Calculated properties

Calculations on Si substituting for Sb in Cu3SbSe4 (space group I-42m) (1 in 4) with r²SCAN yield a lattice parameter a of 5.611 Å, a lattice parameter c of 11.21 Å, an average of the 4 shortest interatomic distances from the doping site of 2.330 Å and a ΔV_atom/V_atom of -2.564 %.
Calculations on zinc-blende gallium antimonide (space group F-43m) with PBEsol yield a lattice parameter a of 6.111 Å, a mass per unit volume of 5.572 g/cm³, a mean nearest-neighbor separation of 2.646 Å and a smallest interatomic separation of 2.646 Å. As measured, it has a = 6.1 Å (zincblende, 298 K) and a density of 5.6137 g/cm³ (single crystal, 298 K).
With PBE, we obtain for In2Ga2As3Sb (space group Pm) a lattice parameter a of 7.037 Å, a unit cell dimension b of 4.267 Å and a lattice parameter c of 7.503 Å.
With PBEsol, we obtain for ordered Ge0.75Sn0.25 (space group P21/m) a lattice parameter a of 6.874 Å, a unit cell dimension b of 4.116 Å, a lattice parameter c of 7.253 Å, a mass per unit volume of 5.448 g/cm³, a mean nearest-neighbor separation of 2.520 Å and an angle between the a and c axes of the conventional cell of 90.08 deg.
Calculations on the Al(Ti) defect (site 1 of 2) in ordered Hf0.25Zr0.25Ti0.5Se2 (space group Pmm2) (sublattice concentration 1/4) with PBEsol yield a lattice parameter a of 3.605 Å, a unit cell dimension b of 5.190 Å, a lattice parameter c of 15.77 Å, an average of the 6 shortest interatomic distances from the doping site of 2.561 Å and a ΔV_atom/V_atom of -0.801 %.
With PBE, we obtain for TaNiAl2 (space group I-4m2) a lattice parameter a of 3.809 Å and a lattice parameter c of 8.172 Å.
Calculations on the N(S) defect (site 4 of 4) in MoReS2Se2 (space group P1) (sublattice concentration 1/8) with PBE+D3(BJ) yield a lattice parameter a of 3.160 Å, a unit cell dimension b of 5.506 Å, a lattice parameter c of 12.80 Å, an average of the 3 shortest interatomic distances from the doping site of 2.015 Å and a ΔV_atom/V_atom of -1.028 %.
Calculations on Cd substituting for Li in LiCl (space group R-3m) (under +1% of biaxial strain in the (111) plane, 1 in 16) with PBEsol yield a lattice parameter a of 3.614 Å, a lattice parameter c of 9.009 Å, an average of the 6 shortest interatomic distances from the doping site of 2.766 Å and a ΔV_atom/V_atom of 2.810 %.
Calculations on TaWMo2 (space group Fm-3m) with PBEsol yield a lattice parameter a of 6.333 Å, a mass per unit volume of 14.56 g/cm³, a mean nearest-neighbor separation of 2.742 Å and a smallest interatomic separation of 2.742 Å.
With PBE, we obtain for the Cd(Ga) defect (site 1 of 3) in Ga2AlP3 (space group C222) (sublattice concentration 1/8) a lattice parameter a of 5.511 Å, a unit cell dimension b of 16.75 Å, a lattice parameter c of 5.516 Å, an average of the 4 shortest interatomic distances from the doping site of 2.533 Å and a ΔV_atom/V_atom of 1.750 %.
Calculations on C (space group Fmmm) with rVV10 yield a lattice parameter a of 2.471 Å, a unit cell dimension b of 4.277 Å, a lattice parameter c of 6.786 Å, a mass per unit volume of 2.225 g/cm³, a mean nearest-neighbor separation of 1.426 Å and an average interlayer spacing of 3.393 Å. Experimentally, it has a = 2.456, b = 4.254, c = 6.696 Å (diffraction, on the paper's own axes). Experimentally, C (graphite, P63/mmc) has a density of 2.26 g/cm³ (298 K).
Calculations on bismuth niobate (BiNbO4) (space group P2/c) with PBE yield a lattice parameter a of 5.287 Å, a unit cell dimension b of 5.734 Å and a lattice parameter c of 5.410 Å.
With r²SCAN, we obtain for InGaS3 (space group Cc) a lattice parameter a of 11.71 Å, a unit cell dimension b of 6.748 Å, a lattice parameter c of 7.267 Å, a mass per unit volume of 3.797 g/cm³, a mean nearest-neighbor separation of 2.289 Å and an angle between the a and c axes of the conventional cell of 121.2 deg.
Calculations on the N(O) defect (site 2 of 2) in CrAlO2Cl2 (space group Pmm2) (N doping level: 12.5%) with PBE+D3(BJ) yield a lattice parameter a of 3.164 Å, a unit cell dimension b of 3.778 Å, a lattice parameter c of 7.804 Å, an average of the 4 shortest interatomic distances from the doping site of 1.940 Å and a ΔV_atom/V_atom of -0.015 %.
With r²SCAN, we obtain for ordered Hf0.8Zr0.2N (space group I4/m) a lattice parameter a of 7.157 Å and a lattice parameter c of 4.529 Å.
Calculations on the As(S) defect in CuIn2PS2 (space group I-4m2) (As doping level: 10%) with PBEsol yield a lattice parameter a of 4.023 Å, a lattice parameter c of 16.66 Å, an average of the 4 shortest interatomic distances from the doping site of 2.475 Å and a ΔV_atom/V_atom of 0.820 %.